Simulation summary

| Compound | Symmetry | Case | Functional | Mean atomic volume [Å³/atom] | expt. |
|---|---|---|---|---|---|
| CaSn2S3 | I4/mmm | - | HSE06 hybrid DFT | 24.3 | - |
| InGa3N4 | P3m1 | - | r2SCAN meta-GGA | 12.4 | - |
| VTiCN | R3m | - | r2SCAN meta-GGA | 9.3 | - |
| Cu6SnWSe8 | F-43m | - | DFT-LDA | 21.2 | - |
| Si | Ia-3 | -1% (001) biaxial strain | spline MEAM (force field) | 17.2 | unstrained Si (Ia-3): volume 18.26 Å³/atom (diffraction) |
| HgSc2Se2Te2 | C2 | - | HSE06 hybrid DFT | 33.9 | - |
| Hf2GeN4 | I-42d | +1.2% [001] uniaxial strain | r2SCAN+D3(BJ)-ATM+SOC | 12.7 | - |
| CdPSeS2 | C2/m | - | r2SCAN+D3(BJ) | 23.3 | - |
| Hf2Ta2CN3 | Cmmm | - | MACE-MPA-0 (machine-learned potential) | 11.5 | - |
| MgTiRuIr | F-43m | -1% (111) biaxial strain | DFT (PBEsol) | 14.2 | - |
| BaCN2 | R-3m | - | HSE06 hybrid DFT | 20.4 | - |
| SrPtCuZn | R3m | - | optB88-vdW | 21.9 | - |
| CdTe | R3m | - | vdW-DF-cx | 34.6 | CdTe (F-43m): volume 34.01 Å³/atom (diffraction) |
| Ga6Se5S | P3m1 | +0.8% uniaxial strain along [1-100] | r2SCAN+D3(BJ) | 24.1 | - |
| Zr3As4 | I-43d | - | mBEEF | 19.0 | - |
| SnGe2Si5 | Pmm2 | -3.6% (100) biaxial strain | DFT (PBEsol) | 21.2 | - |